[LAK] PtRhCo4Ni2Al8 (I4/mmm): magnetic moment per atom = 0.21 μB per atom
[PBE+D3(BJ)] cubic BAs (F-43m), (110) surface, d_slab = 10.2 Å: calculated smallest valence-to-conduction band gap at the same k-point = 1.645 eV; vs measured: bulk BAs (zinc blende, F-43m): smallest direct gap 4.12 eV (300 K, spectroscopic ellipsometry)
[MS2] ZrMoN2 (P-6), Zr-site Pb (3-fold site), 11.1% Pb doping: density of states within about 0.4 eV of the Fermi energy = 0.259 states/eV per atom
[MACE-MPA-0 (machine-learned potential)] Y2LuScO6 (R3): bulk modulus B0 = 146 GPa
[vdW-DF-cx] FeB-type TiSi (Pnma), (100) surface, d_slab = 13.1 Å (remark: doubtful: it includes the strain energy of another functional's geometry): γ_surf = 2.77 J m-2
[WC] fluorite-type SrF2, (110) surface, d_slab = 10.2 Å: γ_surf = 0.65 J m-2; vs measured: SrF2 (fluorite, Fm-3m): surface energy 0.26 J/m² (controlled cleavage)
[LDA] In4GaSb3As2 (Cm): mixing energy relative to In4GaAs5 and In4GaSb5 in the Imm2 structure = 20.78 meV atom⁻¹
[GGA-PBEsol] In5AlN6 (P3m1): unit cell dimension a = 3.463 Å, c-axis length = 16.91 Å
[GGA-PBEsol] CaPbF4 (R-3m), Pb-site Sb, -1% biaxial strain in the (0001) plane (cubic {111}), 1 in 4 substituted: cell spin magnetic moment = 0.998 μB, highest spin magnetic moment among all atomic sites = 0.349 μB
[PBE+D3(BJ)] SmSI-type HfNCl, neutral missing Cl atom, 24-atom supercell (remark: doubtful): cell spin magnetic moment = 0.248 μB, highest spin magnetic moment among all atomic sites = 0.036 μB
[GGA-PBEsol] ordered Ta0.5Nb0.5P (Cm): density of states within about 0.4 eV of the Fermi energy = 0.209 states/eV per atom
[GGA-PBE] NbW2CN2 (P3m1), Nb-site Ti, on 1 of 4 sublattice sites: density of states within about 0.4 eV of the Fermi energy = 0.243 states/eV per atom
[GGA-PBE] thortveitite-type In2Ge2O7 (C2/m): unit cell dimension a = 6.740 Å, unit-cell parameter b = 8.988 Å, c-axis length = 5.025 Å, density = 5.438 g/cm^3, average nearest-neighbour interatomic distance = 1.848 Å, lattice parameter β (conventional cell) = 102.4 deg; vs measured: a = 6.647, b = 8.773, c = 4.918 Å (300 K, X-ray diffraction, on the paper's own axes)
[MACE-MPA-0 (machine-learned potential)] 4H-SnS2 (P63mc), free-standing 2D crystal, 1L nanosheet (remark: doubtful: it includes the strain energy of another functional's geometry): enthalpy of formation = -0.38 eV per atom
[r²SCAN+rVV10] Zn4SSe2Te (P3m1), (11-20) surface, d_slab = 10.0 Å: conduction band minimum below the vacuum level = 3.46 eV
[GGA-PBE] In2ScGaZn2O8 (Pm) (remark: doubtful: it includes the strain energy of another functional's geometry): mixing energy relative to InGaZnO4 and InScZnO4 in the R3m structure = 1.503 meV atom⁻¹